## Cs2TiCl2Br4 (space group I4/mmm)
GGA-PBEsol results
remark: doubtful
hole conductivity effective mass (directional harmonic mean): 1.075 mₑ

## CoPt2Ni5 (space group I4/mmm), -1.5% uniaxial strain along [001]
PET-OMat-S (machine-learned potential) results
cell volume per atom: 12.1 Å3/atom

## CuBS2 (space group P21), -0.75% uniaxial strain along [001]
GGA-PBEsol results
computed E_g^dir: 0.839 eV
measured: CuBS2 (I-42d): optical gap 3.61 eV (at an unstated temperature, by diffuse reflectance, on a powder)

## Ca6VSO7 (space group F-43m)
LAK results
spin polarization near E_F: 100 %
largest atomic spin magnetic moment: 1.037 μB

## C3H6O (space group P21/c), at 6 GPa
r²SCAN+D3(BJ) results
remark: doubtful
average electron effective mass: 2.47 mₑ

## Hf4TeSe3 (space group C2), -1.6% biaxial strain in the (010) plane
SCAN+rVV10 results
energy difference ΔE with respect to the unstrained lattice: 7.953 meV per atom
mean biaxial stress (tension positive): -4.087 GPa

## LaSc3O6 (space group Imm2)
MACE-MPA-0+D3(BJ) (machine-learned potential) results
cell volume per atom: 12.5 Å3/atom

## hexagonal Cr2N
GGA-PBEsol results
cell volume per atom: 9.3 Å3/atom
measured: volume 9.97 Å³/atom (diffraction)

## C10H8N2S2 (space group P21/c), at 1 GPa
HSE06+D3 results
computed band gap E_g: 3.61 eV

## NaYCo4O8 (space group F-43m)
r²SCAN results
remark: doubtful
hole conductivity effective mass (directional harmonic mean): 6.730 mₑ

## HfCo4Ge6 (space group I-42m)
SCAN results
computed band gap E_g: 0.00 eV

## Mo3S5Se (space group R3)
sX-LDA results
computed band gap E_g: 0.92 eV